Computed values

r²SCAN gives Ge substituting for Ga (site 1 of 3) in Ga3Al2As5 in Cm (1 in 9) a theoretical widest gap in the density of states around EF of 0.732 eV and a theoretical highest occupied to lowest unoccupied eigenvalue gap of 0.000 eV. Experimentally, Al0.40Ga0.60As (alloy, F-43m) has a band gap of 1.92 eV (film, 296 K, band-edge photoluminescence peak energy, composition by AES).
PBE gives Hf₂La₄O₁₂Zr in R-3 (remark: doubtful: it includes the strain energy of another functional's geometry) an E_f of -3.5 eV atom⁻¹.
PBEsol gives the (11-20) surface of Ga2AlN3 in P3m1 (4.7 Å film) an average nearest-neighbour interatomic distance of 1.849 Å, a geometric slab thickness excluding atomic radii of 3.307 Å and a minimum distance between any two atoms of 1.797 Å.
PBE gives neutral V_Pb in Pb₂SSe in R-3m (28-atom supercell, referenced to the pure elements) (remark: doubtful) a formation energy of 2.0 eV.
r²SCAN predicts that neutral Rh_Y in B2 RhY in Pm-3m (32-atom simulation cell) has a N(E) within ~0.4 eV of EF of 0.492 states/eV per atom.
PBEsol predicts that a neutral Ti vacancy in ZrTiO4 in Pnc2 (24-atom cell, from the pure elements) has a formation energy of 15.8 eV.
SCAN predicts that neutral V_Te (site 1 of 3) in MoSeTe₃W in P3m1 (24-atom supercell, referenced to the pure elements) (remark: doubtful: it includes the strain energy of another functional's geometry) has a formation energy of 2.5 eV.
WC gives a 2D sheet of BiS₂SbTe an ionization potential (IP) of 6.1 eV.
PBE predicts that AlAsGa₂Sb₂ in Imm2 has a Debye temperature from elastic wave velocities of 277.8 K.
LDA predicts that Sn_Ge in GeSiW in Cmmm (with 8.33% tin) has a lattice parameter a of 4.599 Å, a unit-cell edge length b of 7.992 Å, a cell parameter along the c axis of 4.592 Å, an avg. dopant–NN distance (10 neighbors) of 2.713 Å and a ΔV_atom/V_atom of 1.330 %.
LDA gives Co in Fm-3m a magnetic moment per atom of 1.6 μ_B/atom. As measured, it has a saturation moment per atom of 1.7 μB (close-packed cubic).
r²SCAN predicts that Ir_Os in B₂Os₂Th in Fddd (with 25% iridium) has a N(E) within ~0.4 eV of EF of 0.407 states/eV per atom.
r²SCAN gives the (11-20) surface of ZrWC2 in P-6m2 (9.1 Å film) (remark: doubtful: it includes the strain energy of another functional's geometry) a surface energy of 2.6 J/m^2.
vdW-DF-C09 predicts that a 2D sheet of alpha-O₂Pt in P-3m1 (N = 3 layers) has a theoretical direct band gap of 1.949 eV.
PBE0 predicts that a neutral Ti vacancy (6-fold site) in NaBiTi2O6 in R3 (30-atom cell) (remark: doubtful) has a theoretical widest gap in the density of states around EF of 2.561 eV. As measured, undoped Bi0.5Na0.5TiO3 (rhombohedral perovskite, R3c) has a band gap of 3.07 eV (powder, UV-vis absorption).
PBE0@PBE gives Cs2SnI6 in Fm-3m a theoretical electronic band gap of 1.7 eV.
r²SCAN0 gives NiHfO3 in R-3 a largest local spin magnetic moment μ_spin of 1.779 μB.
LDA predicts that a (110) film of Li2AgPb (about 9 Å thick, with Na for the outermost Pb) has a workfunction of 2.9 eV.
r²SCAN predicts that FeTe in Cmme (ε_biaxial = -2.4%, strain plane (001)) has a N(E) within ~0.4 eV of EF of 0.592 states/eV per atom and a largest local spin magnetic moment μ_spin of 2.607 μB. In the lab, unstrained FeTe (P4/nmm) shows an ordered moment of 2.3 μB (for Fe, approximate).
PBEsol predicts that a sheet of GeTiO3 has an ionization potential (IP) of 5.7 eV.
r²SCAN gives the (11-20) surface of NiAs-type CrTe in P63/mmc (4.0 Å film) a workfunction of 4.3 eV.
PBEsol gives neutral V_Ge (site 2 of 4) in Ge₄Si in C2/m (supercell of 30 atoms, under silicon-rich conditions) (remark: doubtful: it includes the strain energy of another functional's geometry) a formation energy of 2.6 eV.
PBEsol gives Au₅Ba in P6/mmm (remark: doubtful: the k-mesh, or the interpolation on it, may be too coarse) an atomic volume of 21 Å3/atom. Experimentally, it has a volume of 21.23 Å³/atom (diffraction).
PBE+D3(BJ) predicts that Sb_Te (site 2 of 2) in Mo₂SSe₂Te in P3m1 (1 of 6 replaced) has a substitution energy E_sub of 0.8 eV.
PBE predicts that MoS₈Ta₂W in Cm has a N(E) within ~0.4 eV of EF of 0.401 states/eV per atom.
PBEsol predicts that a (0001)-oriented slab of Ag (~7 Å thick, outermost Ag replaced by Cu) has an average nearest-neighbour interatomic distance of 2.657 Å, a thickness excluding van der Waals radii of 4.170 Å and a nearest-neighbour distance from a substitution site to the rest of the slab of 2.657 Å.
PBEsol predicts that the (11-20) RhTi surface in R-3m (film thickness 7.3 Å) has a N(E) within ~0.2 eV of EF of 1.163 states/eV per atom.
HSEsol gives Ti2ZrS6 in P-3m1 a theoretical widest gap in the density of states around EF of 0.831 eV and a theoretical highest occupied to lowest unoccupied eigenvalue gap of 0.831 eV.
HSE06@PBE predicts that the (100) surface of Ga2AlAs2Sb in I-4m2 (4.2 Å film) has an ionization potential (IP) of 5.3 eV.
PBEsol predicts that the (100) surface of Ni3Sn2 in Pnma (14.1 Å film) has a surface energy of 1.6 J/m^2.
PBEsol predicts that the (110) surface of Mn2CoAu in P4/mmm (6.3 Å film) (remark: not the ground state) has a magnetic moment per atom of 2.3 μ_B/atom.
GFN1-xTB (tight binding) gives Cl_Se (next to 3 W) in NbSe₄W in P-6m2 (with 6.25% chlorine) a N(E) within ~0.4 eV of EF of 0.448 states/eV per atom.